formula  space group  method  result  measured
Gd2PdP2  P63/mmc, #194  r2SCAN  mass density 7.61 g cm⁻³; energy relative to competing phases 4 meV atom⁻¹; cohesive energy per atom 5.31 eV atom⁻¹; Fermi-level density of states 0.23 per eV per atom  -
Mg3SnI4  P21/m, #11  r2SCAN+rVV10  mass density 3.79 g cm⁻³; energy relative to competing phases 200 meV atom⁻¹; cohesive energy per atom 2.61 eV atom⁻¹  -
KBaRh4As4  Cmmm, #65  r2SCAN  heat of formation -0.8 eV atom⁻¹  -
Nb2Co7Pt11  P4/mmm, #123  r2SCAN  magnetization M 0.0 μB per atom  -
TlFeSe2  C2/m  r2SCAN  mass density 6.38 g cm⁻³; cohesive energy per atom 3.44 eV atom⁻¹  -
SrH  P-3m1  HSEsol  calculated electronic band gap 0.0 eV  -
CsAu2As  P4/nmm  r2SCAN+rVV10  heat of formation -0.4 eV atom⁻¹  -
Pb2PtI6  P21/c, #14  r2SCAN+rVV10  heat of formation -0.5 eV atom⁻¹  -
3R-ZnIn2S4  -  r2SCAN  average volume per atom 23 Å³/atom  volume = 22.65 Å³/atom (diffraction)
V5C2N3  I4/mmm  r2SCAN  heat of formation -0.9 eV atom⁻¹  -
NbNiPt  P42nm, #102  r2SCAN  incompressibility 232 GPa  -
CuCo2O4  I41/amd, #141  r2SCAN  mass density 6.35 g cm⁻³; energy relative to competing phases -22 meV atom⁻¹; cohesive energy per atom 4.72 eV atom⁻¹  -
V3CO3  Pm-3m, #221  PBE  calculated electronic band gap 0.0 eV  -
AgBiOSe  P4/nmm, #129  HSE06  calculated electronic band gap 1.2 eV  band gap = 0.95 eV (powder, diffuse reflectance)
ZrRhGa  P-62m  r2SCAN  heat of formation -0.9 eV atom⁻¹  -
Pr2Zn6Ge3  P-62m  PBE  rigidity modulus 50.3 GPa; Young's modulus of elasticity 123 GPa  -